[HSE06+D3(BJ)] triclinic C22H12N2O2S [P-1], at a pressure of 3 GPa: calculated band gap = 1.2 eV
[r2SCAN+D3(BJ)] cubic bismuth monotelluride (BiTe) [F-43m]: calculated band gap = 0.0 eV
[HSE12s] monoclinic Al2Ga2NP3 [Cm]: calculated band gap = 1.0 eV
[PBEsol+DMFT] TiCo [Pm-3m], -2.4% uniaxial strain along [111]: calculated band gap = 0.0 eV [measured: unstrained TiCo (Pm-3m): band gap = 0 eV (a metal, no gap)]
[PBEsol] tetragonal Ba2O6ScTa [P4/mmm]: calculated band gap = 1.1 eV [measured: Ba2O6ScTa (Fm-3m): band gap = 4.66 eV (powder, diffuse reflectance)]
[evGW@r2SCAN] trigonal O9Pb3SrTa2 [P-3m1]: calculated band gap = 3.6 eV
[evGW0@r2SCAN] trigonal Ga8S3Se4Te [P3m1]: calculated band gap = 1.5 eV
[ωB97X] triclinic Ag2CuO4P [P1], uniaxial [001] strain of +1.6%: calculated band gap = 6.8 eV